First-principles data

PET-OMat-S (machine-learned potential) run on tetragonal AlB2N3 [No. 115], under an applied pressure of 3 GPa finished: average volume per atom = 7.3 Å3/atom
r2SCAN+D4 run on cubic Na3TeF [No. 221] finished: average volume per atom = 20.2 Å3/atom
r2SCAN+rVV10 run on monoclinic ZrHf3Y4Sb4 [No. 12] finished: average volume per atom = 24.8 Å3/atom
r²SCAN run on rhombohedral InB4N2As3 [No. 160] finished: average volume per atom = 12.6 Å3/atom
LDA run on tetragonal Zn2PdNiAs2 [No. 115] finished: average volume per atom = 15.5 Å3/atom
HSE06 run on monoclinic Al2Co2Si [No. 12] finished: average volume per atom = 12.5 Å3/atom
r²SCAN run on orthorhombic dicobalt carbide [No. 58], -0.75% biaxial strain parallel to (001) finished: average volume per atom = 8.8 Å3/atom [measured: unstrained Co2C (Pnnm): volume 9.38 Å³/atom (diffraction)]
GGA-PBEsol run on orthorhombic RuTi5 [No. 65] finished: average volume per atom = 15.7 Å3/atom
LDA run on tetragonal Zn2SSe [No. 115] finished: average volume per atom = 20.5 Å3/atom
SevenNet-0+D3(BJ) (machine-learned potential) run on ZnSnSb2 [I-42d], +1.5% biaxial strain in the (110) plane finished: average volume per atom = 31.5 Å3/atom
LC-ωPBE+SOC run on PbTe [P63/mmc], +1.2% biaxial strain in the (11-20) plane finished: average volume per atom = 34.4 Å3/atom [measured: unstrained PbTe (Fm-3m): volume 33.73 Å³/atom (diffraction)]
SevenNet-l3i5 (machine-learned potential) run on monoclinic Ba4Sb3AsO14 [No. 12] finished: average volume per atom = 15.0 Å3/atom
EAM (force field) run on Au [Fm-3m], +1% uniaxial strain along [110] finished: average volume per atom = 17.9 Å3/atom [measured: unstrained Au (Fm-3m): volume 16.88 Å³/atom (293 K, diffraction)]
GGA-PBEsol run on tetragonal TiCdCu2S4 [No. 121] finished: average volume per atom = 19.5 Å3/atom
PET-OMat-S (machine-learned potential) run on rhombohedral ZnMg3O4 [No. 166] finished: average volume per atom = 9.8 Å3/atom
BEEF-vdW run on TiW2CN2 [P3m1] finished: average volume per atom = 10.3 Å3/atom
r²SCAN run on thortveitite (scandium pyrosilicate) [No. 12], -1.5% biaxial strain parallel to (100) finished: average volume per atom = 11.3 Å3/atom [measured: unstrained Sc2Si2O7 (C2/m): volume 11.47 Å³/atom (diffraction)]
PET-OMat-S (machine-learned potential) run on Ga2AsSb [Cm], +3% uniaxial strain along [100] finished: average volume per atom = 27.3 Å3/atom
r²SCAN run on Mg2TeSe [P4/mmm] finished: average volume per atom = 23.5 Å3/atom
r²SCAN run on orthorhombic InCr2B2 [No. 65], uniaxial strain ∥ [010]: +3% finished: average volume per atom = 10.9 Å3/atom
r²SCAN run on InGaMo2O8 [P-3m1] finished: average volume per atom = 16.7 Å3/atom
r²SCAN run on orthorhombic HfSc2N [No. 71], -2.4% biaxial strain parallel to (001) finished: average volume per atom = 17.5 Å3/atom
SCAN+rVV10 run on Sn2PtS6 [P-3m1] finished: average volume per atom = 21.7 Å3/atom
HSE06 run on tetragonal MnMoV2 [No. 123] finished: average volume per atom = 12.9 Å3/atom
PBEsol+U run on orthorhombic HgCd2MgSe4 [No. 25] finished: average volume per atom = 27.9 Å3/atom
PET-MAD-S 1.6 (machine-learned potential) run on tetragonal AgMgP [No. 129] finished: average volume per atom = 17.6 Å3/atom
HSE12s run on rhombohedral IrEuGe2 [No. 166] (remark: doubtful: it relaxed to a cell whose proportions differ from the given one's by over 8%) finished: average volume per atom = 20.7 Å3/atom
HSE06 run on tetragonal BiBa4TeSBr [No. 119] finished: average volume per atom = 40.7 Å3/atom
GFN1-xTB (tight binding) run on rhombohedral B2NP [No. 160] finished: average volume per atom = 8.9 Å3/atom
MACE-MPA-0 (machine-learned potential) run on monoclinic Cu3Pt [No. 12] finished: average volume per atom = 13.1 Å3/atom
optB88-vdW run on trigonal SnSiSSe3 [No. 156] finished: average volume per atom = 23.9 Å3/atom
PBEsol+D3 run on orthorhombic Hg5S2Se3 [No. 44] finished: average volume per atom = 26.7 Å3/atom